First-principles data

Calculations on the (100) surface of MgLaSn [P4/nmm] (18.4 Å film) with HSE06 yield a calculated band-gap energy of 0.0 eV. With r2SCAN+D3(BJ), we obtain for rhombohedral SbP3 [No. 160] a calculated band-gap energy of 0.0 eV. With M08-SO, we obtain for Cs4Au2Cu2TeSe2S [P1] (remark: doubtful: the step to a band edge, which was taken from another method's bands, may not hold here) a calculated band-gap energy of 4.0 eV. With LDA, we obtain for Y4ScAs5 [I4/m] a calculated band-gap energy of 0.0 eV. Calculations on cubic PdAuIn2 [No. 225] with HSE06 yield a calculated band-gap energy of 0.0 eV. Calculations on a freestanding sheet of alpha-SnSe [No. 62] (2-layer) with HSE06 yield a calculated band-gap energy of 1.4 eV. Experimentally, SnSe (alpha phase, Pnma) has a band gap of 1.4 eV (few layers, film, 6 layers, 4.2 K, scanning tunneling spectroscopy). Calculations on tetragonal CsRbOsO4 [No. 82] with HSEsol+SOC yield a calculated band-gap energy of 2.6 eV. With HSE06, we obtain for orthorhombic LaLu2AlO6(110) [No. 31] (slab thickness = 9.3 Å) a calculated band-gap energy of 3.6 eV. With HSE06, we obtain for the (010) surface of CoCu2Al4 [Cm] (6.9 Å film) a calculated band-gap energy of 0.0 eV. Calculations on orthorhombic Sr3Cu2Ge3 [No. 63] with HSE06 yield a calculated band-gap energy of 0.0 eV. Calculations on tetragonal AgCu2 [No. 139] with HSE06 yield a calculated band-gap energy of 0.0 eV. With HSE06, we obtain for a (110) film of Ta4WMo (about 9 Å thick, with Cr for the outermost W) a calculated band-gap energy of 0.0 eV. Calculations on trigonal LiLuTe2 [No. 164] with HSE06 yield a calculated band-gap energy of 1.7 eV. With HSE06, we obtain for orthorhombic Hf2Ti2N [No. 65] a calculated band-gap energy of 0.0 eV. With HISS, we obtain for monoclinic ordered W0.6Mo0.4S2 [No. 8] a calculated band-gap energy of 1.5 eV. Calculations on Mg2Pd5Ag4Au [Cm] with MS-PBEl yield a calculated band-gap energy of 0.0 eV. With HSE06, we obtain for the (001) surface of TaV2Si6 [C222] (19.2 Å film) a calculated band-gap energy of 0.0 eV. With HISS, we obtain for tetragonal Ba2LaRuS2O4 [No. 139] (remark: not the ground state) a calculated band-gap energy of 2.3 eV. With HSE06, we obtain for the (001) surface of cotunnite-type MnF2 [Pnma] (6.9 Å film) (remark: not the ground state; doubtful: the cells may differ in a second way, such as a distortion that only some of them made, so their differences needn't come from the stated change) a calculated band-gap energy of 4.5 eV. In the lab, bulk MnF2 (rutile, P42/mnm) shows a band gap of 9.0 eV. Calculations on tetragonal Ti3CrRu4 [No. 123] with HSEsol yield a calculated band-gap energy of 0.0 eV. With HSE06, we obtain for monoclinic MgAgF4 [No. 14] a calculated band-gap energy of 0.0 eV. With HSE06, we obtain for cubic VW3(110) [No. 225] (slab thickness = 6.6 Å) a calculated band-gap energy of 0.0 eV. With LDA, we obtain for monoclinic NbFe2Te3 [No. 11] a calculated band-gap energy of 0.0 eV. Calculations on monoclinic La3Ni7Cu2(100) [No. 12] (slab thickness = 8.2 Å) with HISS yield a calculated band-gap energy of 0.0 eV. With r²SCAN, we obtain for rhombohedral CoCu5Sn6(11-20) [No. 148] (slab thickness = 3.5 Å) a calculated band-gap energy of 0.0 eV. Calculations on tetragonal MnGaAl2 [No. 139] with PBEsol+DMFT yield a calculated band-gap energy of 0.0 eV. With HSE06, we obtain for fluorite-type PtSn2(311) (slab thickness = 3.9 Å) a calculated band-gap energy of 0.0 eV. Calculations on orthorhombic Cu3SbTe4 [No. 42] with AM05 yield a calculated band-gap energy of 0.0 eV. With HSE06, we obtain for tetragonal ordered SnS0.2Se0.8(001) [No. 139] (slab thickness = 14.8 Å) a calculated band-gap energy of 0.2 eV. Calculations on a (010) film of Hf2Co2Zn (about 10 Å thick (on the ordered crystal's own axes)) with HSE06 yield a calculated band-gap energy of 0.0 eV. With HSE06, we obtain for tetragonal Ru4PdSi5(101) [No. 123] (slab thickness = 11.4 Å) a calculated band-gap energy of 0.0 eV. Calculations on tetragonal ordered NaIn0.5Ga0.5Se2(100) [No. 82] (slab thickness = 10.1 Å) with BEEF-vdW yield a calculated band-gap energy of 1.5 eV.